compound & symmetry & case & theory & remark & result & measured \\
\hline
GeBi$_2$Te$_4$ & - & 2D form & LDA & - & calculated band gap 0.4 eV & - \\
GeBi4Te7 & P-3m1 & - & HSE06@PBE & - & calculated band gap 0.7 eV & band gap = 0.17 eV (layered, alternating Bi2Te3 quintuple and GeBi2Te4 septuple layers, PbBi4Te7 type, single crystal, 23 K, ARPES) \\
2H-CuGaO2 & P63/mmc & +1% biaxial strain in the (0001) plane & r²SCAN & - & static ε$_r$ 10 & - \\
AlIn$_2$Sb$_3$ & #156 & - & PET-OMat-S (machine-learned potential) & - & atomic volume 34 A^3/atom & - \\
V$_3$Sc$_3$N$_8$ & #174 & - & PET-OMat-S (machine-learned potential) & - & elastic modulus C$_{44}$ 25.01 GPa & - \\
SnMg$_2$SiO$_6$ & #146 & uniaxial ε_[0001] = +3.6%, ε$_⊥$ = 0 & MACE-MPA-0+D3(BJ) (machine-learned potential) & - & strain-induced change in total energy 10.36 meV/atom; tension-positive uniaxial stress 8.656 GPa & - \\
NbZrSr$_2$O$_6$ & #123 & P4/mmm symmetry prior to optimization & GGA-PBEsol & - & ΔE$_f$ -3.1 eV per atom & - \\
SnSi$_5$ & #156 & - & GFN1-xTB (tight binding) & - & lowest zone-center optical phonon frequency (negative if imaginary) 51.62 cm⁻¹ & - \\
Ag2AuSn & P3m1 & +0.5% biaxial strain in the (0001) plane & LDA & doubtful & density of states within about 0.2 eV of the Fermi energy 0.308 states/eV per atom & - \\
SnZr$_3$S$_8$ & - & 2D form & HSE & - & calculated band gap 0.9 eV & - \\
LiCsS & #194 & - & r²SCAN & - & elastic modulus C$_{33}$ 52.62 GPa; elastic modulus C$_{44}$ 15.78 GPa; ν (Hill average) 0.224; speed of sound (longitudinal, polycrystalline) 3.776 km s⁻¹; transverse elastic wave velocity in the polycrystal 2.252 km s⁻¹; Debye temperature from elastic constants 244.5 K & - \\
ZrSnSr$_2$O$_6$ & #25 & - & HSE06@PBE & - & calculated band gap 4.4 eV & - \\